Simulation summary

tetragonal GdOs$_2$Si$_2$ (I4/mmm) / DFT-r2SCAN / formation enthalpy -0.76 eV/atom
rhombohedral SbI3 (R-3) / r2SCAN+rVV10 / mean atomic volume 41.2 Å^3/atom [measured: volume 42.20 Å³/atom (diffraction)]